Calculated properties

- barium hydride iodide (BaHI) (P4/nmm): DFT (r2SCAN) volume 29 Å3/atom; vs experimental value: volume 28.73 Å³/atom (diffraction)
- MgAlB₄ (magnesium aluminum boride) (P6/mmm), 2 + 2 superlattice: CHGNet 0.3.0 (machine-learned potential) volume 9 Å3/atom
- intermetallic Pd₅Pt₅Ru₂ (Pmmm), 1 + 1 superlattice: SevenNet-0 (machine-learned potential) volume 15 Å3/atom
- La₄Se₃S₃ (Pm), 1 + 1 superlattice: PET-OMat-S (machine-learned potential) volume 29 Å3/atom